PBE0-1/3+SOC gives trigonal ordered Cd0.5Hg0.5S0.25Te0.75 (P3m1) (+1% biaxial strain in (0001), no Poisson relaxation) a calculated bandgap energy of 1.07 eV.
hybrid DFT (HSE06) gives trigonal Ba2Li6In (P-3m1) (-1.5% axial strain in the [0001] direction) a calculated bandgap energy of 0.00 eV.
DFT (PBEsol) predicts that trigonal CdZn2SeTe2 (P3m1) (+0.75% axial strain in the [11-20] direction) has a calculated bandgap energy of 0.16 eV.
DFT (PBEsol) predicts that CdMnOS (Pmmn) (spins 90° spiral) has a calculated bandgap energy of 0.00 eV.
hybrid DFT (HSE06) predicts that rhombohedral Ti2NiAl3 (R-3m) (at the lattice parameters of Hf2NiAl3) has a calculated bandgap energy of 0.00 eV.
mBJ predicts that PbSb2O6-type strontium metaantimonate (P-31m) has a calculated bandgap energy of 4.79 eV. Measurements on it find a band gap of 5.0 eV (powder, optical).
rVV10 gives triclinic C3H20Cl2N2O5Pt (P-1) (at 1 gigapascals) a calculated bandgap energy of 1.80 eV.
PBEsol+SOC gives RuFe2ZnC (P4/mmm) (+3.6% uniaxial strain along [001]) a calculated bandgap energy of 0.00 eV.
GW (G₀W₀@r2SCAN) predicts that triclinic C4H5NO4S (P-1) has a calculated bandgap energy of 6.41 eV.
MS-B86bl gives orthorhombic ZrSnTe10 (Amm2) (at 4 gigapascals) a calculated bandgap energy of 0.00 eV.
DSH gives orthorhombic silicon diselenide (SiSe2) (Ibam) (at 4 gigapascals) a calculated bandgap energy of 2.50 eV. Experimentally, SiSe2 (phase not stated) at ambient pressure has a band gap of 2.4 eV.
hybrid DFT (HSE06) gives delafossite InAgO2 (R-3m) (+1.12% shear strain between [1-100] and [11-20]) a calculated bandgap energy of 1.63 eV. Experimentally, unstrained InAgO2 (α, delafossite, R-3m) has a band gap of 1.9 eV.